With HSE, we obtain for LiLa2AuO2Se2 (space group P-4m2, no. 115) a V/N of 19.3 Å^3/atom. With r²SCAN, we obtain for Y2C3N6 (space group R-3c, no. 167) a V/N of 16.2 Å^3/atom. With PET-OMat-S (machine-learned potential), we obtain for CsCuAs (space group P-1, no. 2) a V/N of 31.8 Å^3/atom. With GGA-PBEsol, we obtain for Mg4Pt5Al (space group P4/mmm, no. 123) a V/N of 15.2 Å^3/atom. Calculations on Ru2RhCoAl4 (space group R3m, no. 160) with SevenNet-0 (machine-learned potential) yield a V/N of 13.2 Å^3/atom. Calculations on Ti3Au4Al (space group I4/mmm, no. 139) with GGA-PBEsol yield a V/N of 16.5 Å^3/atom. With PET-OMAD-S (machine-learned potential), we obtain for ordered Hf0.5Zr0.5TiAs (space group Cmcm, no. 63) a V/N of 17.0 Å^3/atom. With r²SCAN, we obtain for Mn3Ge2 (space group R-3m, no. 166) a V/N of 14.8 Å^3/atom. With GGA-PBEsol, we obtain for K3ScH5F (space group P1) a V/N of 17.6 Å^3/atom. Calculations on YTiCu2Pd4 (space group Pmm2, no. 25) with SevenNet-l3i5 (machine-learned potential) (remark: doubtful: it relaxed to a cell whose proportions differ from the given one's by over 8%) yield a V/N of 16.0 Å^3/atom. With rVV10, we obtain for CaRe2O8 (space group C2/m) a V/N of 16.0 Å^3/atom. Calculations on CsSn2Br5 (space group I4/mcm, no. 140) with SevenNet-0+D3(BJ) (machine-learned potential) yield a V/N of 34.1 Å^3/atom. Measurements on it find a volume of 34.36 Å³/atom (diffraction).